monoclinic Na<sub>3</sub>SmTb<sub>2</sub>S<sub>6</sub> in C2/m / HSE06 (remark: 4f levels left out) / calculated least direct gap: 3.50 eV
CaHClF2 in P21/m / HSE06 / calculated least direct gap: 7.25 eV / calculated band gap with spin-orbit coupling: 7.21 eV
orthorhombic CsK<sub>4</sub>Br<sub>5</sub> in Immm / HSE06 / calculated least direct gap: 5.56 eV / calculated band gap with spin-orbit coupling: 5.39 eV / calculated least direct gap with spin-orbit coupling: 5.39 eV
Fr2NaEuF6 in Fm-3m / r2SCAN / calculated least direct gap: 0.95 eV / calculated band gap with spin-orbit coupling: 0.83 eV
pseudowollastonite (CaSiO<sub>3</sub>) in C2/c / HSE06 / calculated least direct gap: 6.54 eV / calculated band gap with spin-orbit coupling: 6.54 eV
C16H13N3O4S2 in P-1 / HSE06 / calculated least direct gap: 3.70 eV / calculated band gap with spin-orbit coupling: 3.68 eV
BaAuF4 in I4/mcm / HSE06 / calculated least direct gap: 3.07 eV / calculated band gap with spin-orbit coupling: 2.86 eV
trigonal KNaNbCl<sub>6</sub> in P-31c / HSE06 / calculated least direct gap: 1.61 eV
tetragonal Rb<sub>2</sub>ReBr<sub>5</sub>Cl in I4mm / HSE06 / calculated least direct gap: 2.87 eV
triclinic C<sub>6</sub>H<sub>18</sub>FeHgN<sub>4</sub>Sb<sub>2</sub>Se<sub>5</sub> in P-1 / HSE06 / calculated least direct gap: 2.19 eV / calculated band gap with spin-orbit coupling: 2.18 eV
trigonal K<sub>3</sub>PbMn<sub>2</sub>Cl<sub>9</sub> in P-3m1 / r²SCAN+U+rVV10 / calculated least direct gap: 3.99 eV / calculated band gap with spin-orbit coupling: 3.29 eV
monoclinic BiMnO<sub>3</sub> in Cc / HSE06 / calculated least direct gap: 0.56 eV; vs experiment: BiMnO3 (monoclinic distorted perovskite, C2/c): band gap 0.9 eV (powder, soft X-ray emission and absorption)
monoclinic Ba<sub>2</sub>SrCaTe<sub>4</sub> in P2/m / HSE06 / calculated least direct gap: 2.24 eV / calculated band gap with spin-orbit coupling: 1.94 eV / calculated least direct gap with spin-orbit coupling: 1.96 eV
tetragonal CuInV<sub>4</sub>S<sub>8</sub> in I-4m2 / HSE06 / calculated least direct gap: 1.62 eV
trigonal TlPbSnBr<sub>6</sub> in P-31c / r²SCAN+rVV10 / calculated least direct gap: 0.26 eV / calculated band gap with spin-orbit coupling: 0.18 eV
Cu2O(SeO3) in P213 / r2SCAN / calculated least direct gap: 1.29 eV; vs experiment: optical gap 2.5 eV (roughly, the onset of charge-transfer excitations, at 15 K, by spectroscopic ellipsometry, on a single crystal)
Bi2Cu2O2TeSe in P4mm / HSE06 / calculated least direct gap: 0.76 eV / calculated band gap with spin-orbit coupling: 0.25 eV / calculated least direct gap with spin-orbit coupling: 0.28 eV
Ca4FeO5 in C2/m / r²SCAN+U / calculated least direct gap: 2.95 eV
FrGaS2 in C2/c / HSE06 / calculated least direct gap: 4.16 eV / calculated band gap with spin-orbit coupling: 4.14 eV / calculated least direct gap with spin-orbit coupling: 4.15 eV
trigonal AgAlS<sub>2</sub> in P3m1 / GW (G0W0@r²SCAN) / calculated least direct gap: 3.17 eV / quasiparticle weight at valence top: 0.78 / quasiparticle weight at conduction bottom: 0.80 / calculated band gap with spin-orbit coupling: 3.06 eV / calculated least direct gap with spin-orbit coupling: 3.14 eV; vs experiment: AgAlS2 (I-42d): band gap 3.13 eV (single crystal, room-temperature gap); AgAlS2 (chalcopyrite, I-42d): band gap 3.13 eV
Fr2KScI6 in Fm-3m / HSE06 / calculated least direct gap: 3.55 eV / calculated band gap with spin-orbit coupling: 3.33 eV / calculated least direct gap with spin-orbit coupling: 3.36 eV
LiAcRuH6 in P-6m2 / r2SCAN / calculated least direct gap: 0.53 eV / calculated band gap with spin-orbit coupling: 0.12 eV
tetragonal Zr<sub>2</sub>RuPdBi<sub>2</sub> in I-42d / HSE06 / calculated least direct gap: 1.28 eV / calculated band gap with spin-orbit coupling: 0.91 eV / calculated least direct gap with spin-orbit coupling: 1.18 eV
RbKAuSb in Ama2 / HSE06 / calculated least direct gap: 1.65 eV / calculated band gap with spin-orbit coupling: 1.51 eV / calculated least direct gap with spin-orbit coupling: 1.58 eV